First-principles data

SrCo₃(PO₄)₃ [Imma] was studied in r2SCAN+U, where its average volume per atom equals 12 A^3/atom. ScMgAgGa [F-43m] was studied in r2SCAN meta-GGA, where its average volume per atom equals 18 A^3/atom. Within r2SCAN+U, Dy2VO5 [P21/c] is found to have an average volume per atom of 13 A^3/atom. YRhAg₂ [I4/mmm] was studied in r2SCAN meta-GGA, where its average volume per atom equals 18 A^3/atom. Within r2SCAN+rVV10, RbInThBr6 [P-31c] is found to have an average volume per atom of 41 A^3/atom. Within r2SCAN+rVV10, LaSeF (lanthanum fluoride selenide) [P6₃/mmc] is found to have an average volume per atom of 25 A^3/atom. Cr₅CoIr₆ [Immm] was studied in r2SCAN meta-GGA, where its average volume per atom equals 13 A^3/atom. Within r2SCAN meta-GGA, Ag6GaSb [P4/mmm] is found to have an average volume per atom of 18 A^3/atom. InSeI (indium selenoiodide) [P3m1] was studied in r2SCAN+rVV10, where its average volume per atom equals 31 A^3/atom. As measured, InSeI (I41/a) has a volume of 36.45 Å³/atom (diffraction). Within r2SCAN meta-GGA, NbV₂Mo₂ [R3̄m] is found to have an average volume per atom of 15 A^3/atom. Within r2SCAN meta-GGA, alpha′H-dicalcium silicate is found to have an average volume per atom of 13 A^3/atom. Measurements on it find a volume of 13.72 Å³/atom (diffraction). Within r2SCAN+rVV10, K₂Sc₂ZrS₆ [C2/m] is found to have an average volume per atom of 24 A^3/atom. Within r2SCAN meta-GGA, Ba₃Ag₂Sn₃ [Cmcm] is found to have an average volume per atom of 34 A^3/atom. Within r2SCAN meta-GGA, Ta₂Ru₅As [Pbam] is found to have an average volume per atom of 15 A^3/atom. Li₃MnNbO₆ [C2] was studied in r2SCAN+U, where its average volume per atom equals 10 A^3/atom. Within r2SCAN meta-GGA, Mg2Co2Si [P4/mbm] is found to have an average volume per atom of 14 A^3/atom. Within r2SCAN+rVV10, C₁₄H₁₆N₂ [P2₁/c] is found to have an average volume per atom of 8 A^3/atom. Ni2RhSn4 [R-3m] was studied in r2SCAN meta-GGA, where its average volume per atom equals 19 A^3/atom. Within r2SCAN meta-GGA, EuAu2GeSi [I4mm] is found to have an average volume per atom of 20 A^3/atom. PdPtSb₄ [P2₁/c] was studied in r2SCAN meta-GGA, where its average volume per atom equals 23 A^3/atom. Within r2SCAN meta-GGA, GdO(OH) [P21/m] is found to have an average volume per atom of 12 A^3/atom. Within r2SCAN meta-GGA, Zr₂CrIr₂CuAl₂ [P4̄m2] is found to have an average volume per atom of 16 A^3/atom. GaSi23 [Pm-3n] was studied in r2SCAN meta-GGA, where its average volume per atom equals 22 A^3/atom. Sc₂Fe₉Al₈ [R3̄m] was studied in r2SCAN meta-GGA, where its average volume per atom equals 14 A^3/atom. anti-ThCr2Si2-type Ho₂BiO₂ was studied in r2SCAN meta-GGA, where its average volume per atom equals 20 A^3/atom. C₅H₁₁GdO₈ [P2₁/m] was studied in r2SCAN+rVV10, where its average volume per atom equals 9 A^3/atom. As measured, C5H11GdO8 (P21/m) has a volume of 9.88 Å³/atom (100 K, diffraction). RbBiGeSe3 [P21/m] was studied in r2SCAN+rVV10, where its average volume per atom equals 31 A^3/atom. TlFe₂Br₆ [C2] was studied in r2SCAN+U+rVV10, where its average volume per atom equals 34 A^3/atom. Within r2SCAN meta-GGA, La₂PdPtZn₄ [Amm2] is found to have an average volume per atom of 20 A^3/atom. Nb₁₂SnSb₃ [Pmmm] was studied in r2SCAN meta-GGA, where its average volume per atom equals 18 A^3/atom. ordered VI₀.₅Br₂.₅ [P1] was studied in r2SCAN+U+rVV10, where its average volume per atom equals 30 A^3/atom. Within r2SCAN+rVV10, CaAgBiSe₃ [P2₁/m] is found to have an average volume per atom of 26 A^3/atom.